Calculated properties

| compound | space group | case | theory | remark | result | measured |
|---|---|---|---|---|---|---|
| Cd₃SeTe₂ | Cc, No. 9 | iodine dopant on a selenium site, sublattice concentration 1/6 | LDA | doubtful: it includes the strain energy of another functional's geometry | energy of substitution 0.8 eV | - |
| TiPdIn | P63/mmc | - | r²SCAN | - | DOS near EF (about ±0.2 eV) 0.712 states/eV per atom | - |
| MgMnBi2S4Br2 | C2/m | P substituting for S (4-fold site), 1 in 12 | r²SCAN | not the ground state | net magnetic moment of the simulation cell (spin only) 14 Bohr magnetons; max. atomic spin moment ms 4.464 Bohr magnetons | - |
| RuPdSrGe₂ | I4̄m2, No. 119 | - | HSE06 | - | DOS near EF (about ±0.4 eV) 0.264 states/eV per atom | - |
| Al₂Cu₂AgPt₃ | Pmmm, No. 47 | neutral missing aluminum atom, 32-atom supercell, referenced to the pure elements | MACE-MPA-0 (machine-learned potential) | - | defect formation energy 2.2 eV | - |
| IrCdRbCl₆(112̄0) slab | P312, No. 149 | 13.0 Å thin film | r²SCAN+rVV10 | - | surface energy σ 0.5 J/m2 | - |
| tetragonal copper cadmium germanium selenide | - | mercury dopant on a cadmium site, sublattice concentration 1/5 | HSE06 | - | calculated largest energy gap near the Fermi level 0.769 eV; calculated energy gap between occupied and unoccupied states 0.769 eV | undoped Cu2CdGeSe4 (tetragonal stannite, I-42m): band gap = 1.2 eV (single crystal, 300 K, optical absorption) |
| LiNbO3-type zinc metagermanate | R3c, No. 161 | gallium dopant on a germanium site, sublattice concentration 1/8 | MS-B86bl | - | calculated largest energy gap near the Fermi level 2.160 eV; calculated energy gap between occupied and unoccupied states 0.000 eV | - |
| Ag₄Pd₅ | I4/mmm, No. 139 | - | EAM (force field) | - | VRH shear modulus G 39.21 GPa; E_Hill 108.0 GPa; elastic stiffness constant C11 208.8 GPa; elastic stiffness constant C12 94.57 GPa; elastic stiffness constant C13 132.8 GPa; elastic stiffness constant C33 178.9 GPa | - |
| Al₃RhCa₂ | R3̄m, No. 166 | strontium dopant on a calcium site, sublattice concentration 1/8 | PET-OMat-S (machine-learned potential) | - | energy of substitution 0.5 eV | - |
| AlAu₆Y(010) slab | C2/m, No. 12 | 10.8 Å thin film | SG4 | - | WF 4.3 eV | - |
| InHgCuTe₃(010) slab | Cm, No. 8 | 8.9 Å thin film | PBEsol | - | IP 4.7 eV | - |